## Hg7InS6Cl5 (No. 2), with r2SCAN cell and atomic positions
HSE06 with spin-orbit coupling results
calculated minimum direct energy gap: 2.52 eV

## MgAl2O4 spinel (Fd-3m), on the r2SCAN structure
HSE06 with spin-orbit coupling results
calculated minimum direct energy gap: 7.18 eV

## vacancy-ordered double perovskite Rb2TeBr6 (Fm-3m), on the r2SCAN+rVV10 structure
G0W0 from r2SCAN results
calculated minimum direct energy gap: 3.65 eV

## SrHfO3 (strontium hafnate) (No. 62)
r2SCAN+D3 results
calculated minimum direct energy gap: 4.79 eV
lab value: SrHfO3 (Pnma): band gap 6.1 eV (film, spectroscopic ellipsometry)